Simulation summary

[SCAN] Ta4Co7Cu (C2/m), +1% biaxial strain in the (100) plane: calculated VBM–CBM gap = 0.0 eV
[GGA-PBE] Ti2NbCP2 (P3m1): calculated VBM–CBM gap = 0.0 eV
[SCAN] TiMo (Cmmm), -0.5% biaxial strain in the (001) plane: calculated VBM–CBM gap = 0.0 eV
[HSE06@PBE] RbKCd2F6 (P4/mmm): calculated VBM–CBM gap = 5.0 eV
[WC] vacancy-ordered double perovskite Cs2SnCl6, +1.6% uniaxial strain along [001]: calculated VBM–CBM gap = 2.6 eV [measured: unstrained Cs2SnCl6 (cubic vacancy-ordered perovskite, Fm-3m): optical gap 4.4 eV (powder, optical absorption)]
[HSE] wurtzite InAs (P63mc), -3% biaxial strain in the (0001) plane: calculated VBM–CBM gap = 0.0 eV [measured: InAs (wurtzite, P63mc): band gap 0.48 eV (nanostructure, 10 K, polarized photocurrent spectroscopy)]
[PBE+D3(BJ)] CuAlBr4 (C2/m): calculated VBM–CBM gap = 1.2 eV [measured: CuAlBr4 (P-42c): optical gap 4.39 eV (powder, diffuse reflectance onset)]
[GGA-PBEsol] Ag6AlPb (Pmm2): calculated VBM–CBM gap = 0.0 eV
[GGA-PBEsol] AlGaAs2 (Pmc21): calculated VBM–CBM gap = 1.0 eV
[r²SCAN+rVV10] WAs2 (C2/m), on the lattice of NbAs2: calculated VBM–CBM gap = 0.0 eV
[HSE] KBaTiNbO6 (F-43m): calculated VBM–CBM gap = 2.9 eV
[GW (G0W0 from PBE)] InBN2 (Pmn21): calculated VBM–CBM gap = 1.9 eV